At the DFT-LDA level, β-Sn (I41/amd) (+1% uniaxial strain along [001]) shows a computed E_gap of 0.00 eV. Measurements on unstrained Sn (I41/amd) find a band gap of 0 eV (a metal, no gap).

According to GGA-PBEsol, AuGe2 (C2/c) has a computed E_gap of 0.00 eV.

At the HSE06 hybrid DFT level, HfNb2Ta2 (C2/m, #12) shows a computed E_gap of 0.00 eV.

At the optB88-vdW level, strontium hexafluorozirconate (Fm-3m, #225) shows a computed E_gap of 6.94 eV.

At the MS1 level, C5Si2TiW2 (R3m, #160) shows a computed E_gap of 0.00 eV.

At the GGA-PBEsol level, Pt4I5Br3 (P1) shows a computed E_gap of 1.01 eV.

At the vdW-DF level, Pt4Rh6LiAu (I4/mmm) shows a computed E_gap of 0.00 eV.

According to r²SCAN+SOC, Cu2Se3SnTeZn (Cm, #8) (+2.4% biaxial strain in the (001) plane, other dimensions held) has a computed E_gap of 0.00 eV.

At the HSE06 hybrid DFT level, HgMgO2 (R-3m, #166) (at 8 GPa) shows a computed E_gap of 3.01 eV.

At the PBEsol+D3(BJ) level, Cu7Si (Fm-3m) (-0.5% uniaxial strain along [110]) shows a computed E_gap of 0.00 eV.

According to TASK, MgSeTe4Zn4 (Imm2, #44) (+1.2% uniaxial strain along [001]) has a computed E_gap of 2.67 eV.

At the GGA-PBEsol level, InMn4Nb (F-43m, #216) shows a computed E_gap of 0.00 eV.

According to rev-vdW-DF2, Hf2S2Se4Sn (P3m1, #156) (+1% uniaxial strain along [11-20]) has a computed E_gap of 0.31 eV.

According to HSE06 hybrid DFT, Al4Mo (I4/m, #87) (on the lattice of CoAl4) has a computed E_gap of 0.00 eV.

At the HSE06 hybrid DFT level, Cd4Hg3S6Se (R3m) (at 1 GPa) shows a computed E_gap of 0.68 eV.

According to r²SCANh+SOC, In4MgO8Zn (F-43m, #216) (-2.25% uniaxial strain along [111]) has a computed E_gap of 3.05 eV.

According to MN12-SX, NaCl-type gallium(III) nitride has a computed E_gap of 2.08 eV. Measurements on GaN (2H, P63mc) find a band gap of 3.39 eV (300 K).

According to HSE06 hybrid DFT, K2NaInF6 (I4/m) (on the lattice of Rb2NaInF6) has a computed E_gap of 7.50 eV.

According to LDA (VWN), MgTe4Zn3 (P-4m2, #115) has a computed E_gap of 1.18 eV. In experiments on MgTe4Zn3 (alloy, F-43m), the band gap is 2.4 eV (UV-vis-NIR transmittance).

According to HSE06 hybrid DFT, CMoN5Nb5 (P3m1, #156) has a computed E_gap of 0.00 eV.

At the DFT-LDA level, wurtzite indium(III) arsenide (+2% uniaxial strain along [11-20]) shows a computed E_gap of 0.00 eV. In experiments on InAs (wurtzite, P63mc), the band gap is 0.48 eV (nanostructure, 10 K, polarized photocurrent spectroscopy).

At the rSCAN level, MgScZn2 (Fm-3m) shows a computed E_gap of 0.00 eV.

According to HSE06 hybrid DFT, NbNi2TiZn2 (P-3m1, #164) has a computed E_gap of 0.00 eV.

According to HSE06 hybrid DFT, CaO2S2Sr3 (P4/mmm, #123) has a computed E_gap of 3.44 eV.

At the N12 level, MgHg4O5 (I4/m) (on the lattice of MgCd4O5) shows a computed E_gap of 0.00 eV.

According to HSE06 hybrid DFT, Ge4MoW (C2/m, #12) has a computed E_gap of 0.00 eV.

According to HSE06 hybrid DFT, GaLuNi4 (F-43m, #216) has a computed E_gap of 0.00 eV.

At the HSE06+D3 level, rhombohedral molybdenum disulphide (+1.2% shear strain between [1-100] and [0001]) shows a computed E_gap of 1.58 eV.

According to r2SCAN meta-GGA, NiPdSnTi (F-43m, #216) has a computed E_gap of 0.00 eV.

At the DFT-LDA level, Cs2LiInF6 (P-3m1) shows a computed E_gap of 5.71 eV.

At the r²SCAN0 level, PtS6SnTi (R3, #146) (at 8 GPa) shows a computed E_gap of 1.42 eV.

At the rMS-RPBEl level, BaPbTe2 (R-3m) shows a computed E_gap of 1.82 eV.